DFT results

rhombohedral Li2CoMn3O8 in #160, +1% biaxial strain in the (0001) plane by DFT (PBEsol) → volume 9.5 Å³ per atom
SrSi2-type barium silicide by DFT (PBEsol) → volume 24.7 Å³ per atom [experimental value: BaSi2 (P-3m1): volume 25.20 Å³/atom (diffraction)]
orthorhombic SiC (carborundum) in #25 by DFT (PBE) → volume 10.7 Å³ per atom [experimental value: SiC (R3m): volume 10.35 Å³/atom (diffraction)]
CuS in P63mc, at 12 GPa by DFT (PBEsol) → volume 15.2 Å³ per atom [experimental value: CuS (P63/mmc) at ambient pressure: volume 17.01 Å³/atom (diffraction)]
rhombohedral Li2SbNbO6 in #148, -2% uniaxial strain along [11-20] by PET-OMat-S (machine-learned potential) → volume 10.8 Å³ per atom
rhombohedral PbSnSe2 in #166, at 4 GPa by PET-OMat-S (machine-learned potential) → volume 26.8 Å³ per atom
tetragonal Sr2HfTiO6 in #87 by DFT (PBE) → volume 13.1 Å³ per atom
rhombohedral TiNb3Ru8Al4 in #166 by MS2 → volume 14.4 Å³ per atom
trigonal In2AlAsSb2 in #156, +1.6% biaxial strain in the (0001) plane by DFT (PBE) → volume 32.7 Å³ per atom
fcc elemental antimony by r2SCAN meta-GGA → volume 27.1 Å³ per atom [experimental value: volume 24.49 Å³/atom (diffraction)]
Cs2Pt in P63/mmc by DFT (PBE) → volume 40.7 Å³ per atom
perovskite magnesium metagermanate in #62, -3% uniaxial strain along [001] by MACE-MPA-0 (machine-learned potential) → volume 9.4 Å³ per atom [experimental value: unstrained MgGeO3 (C2/c): volume 10.88 Å³/atom (293 K, diffraction)]
cubic Ba2ZrTiO6 in #225 by DFT-LDA → volume 13.3 Å³ per atom
trigonal IrS2 (iridium(IV) sulfide) in #164 by PBE+D3(BJ) → volume 16.8 Å³ per atom [experimental value: IrS2 (Pnma): volume 16.54 Å³/atom (diffraction)]
monoclinic Cr7MoN8 in #8, +1.5% biaxial strain in the (001) plane by DFT (PBE) (remark: doubtful) → volume 8.6 Å³ per atom
rhombohedral Ga7PAs5Sb in #160 by PET-OMAD-S (machine-learned potential) → volume 23.1 Å³ per atom
B2 NiAl in Pm-3m, -2% uniaxial strain along [110] by DFT (PBEsol) → volume 11.6 Å³ per atom [experimental value: unstrained NiAl (Pm-3m): volume 11.96 Å³/atom (diffraction)]
GaAlAs2 in Pmc21 by GFN1-xTB (tight binding) → volume 22.8 Å³ per atom
LuInO3 in C2/m by MACE-MPA-0 (machine-learned potential) → volume 13.9 Å³ per atom
FeCoB2 in P21/m by DFT (PBEsol) → volume 7.6 Å³ per atom
orthorhombic ordered Sn0.25Si0.75 in #51, +4.5% uniaxial strain along [010] by GFN1-xTB (tight binding) → volume 24.7 Å³ per atom
tetragonal GaAlO3 in #140, at 16 GPa by MACE-MPA-0+D3(BJ) (machine-learned potential) → volume 8.7 Å³ per atom
NbWIr2O8 in Pm by MACE-MPA-0 (machine-learned potential) (remark: doubtful: it relaxed to a cell whose proportions differ from the given one's by over 8%) → volume 11.7 Å³ per atom
Rb2Mg5Sn3 in I4/mmm by DFT-LDA → volume 28.3 Å³ per atom
NaLiNb2O6 in R3, +1% biaxial strain in the (0001) plane by DFT (PBE) → volume 11.9 Å³ per atom
orthorhombic Fe3Co3Pt2 in #47 by DFT (PBEsol) → volume 12.1 Å³ per atom
rhombohedral Na2PtO6 in #148, at 6 GPa by DFT (PBE) → volume 10.9 Å³ per atom
Au4PbSiP2Bi2 in Amm2 by PET-OMat-S (machine-learned potential) → volume 26.6 Å³ per atom
trigonal ordered GaP0.5Sb0.5 in #156, +1% biaxial strain in the (0001) plane by BLYP → volume 27.8 Å³ per atom
TiGeSi2O8 in P3m1, at 15 GPa by rigid-ion Morse (force field) → volume 17.5 Å³ per atom
hexagonal CsSi3VO9 in #188 by PBE+U → volume 14.3 Å³ per atom
Co2AgCu in P2/m, +1.5% biaxial strain in the (001) plane by PET-OMat-S (machine-learned potential) → volume 13.2 Å³ per atom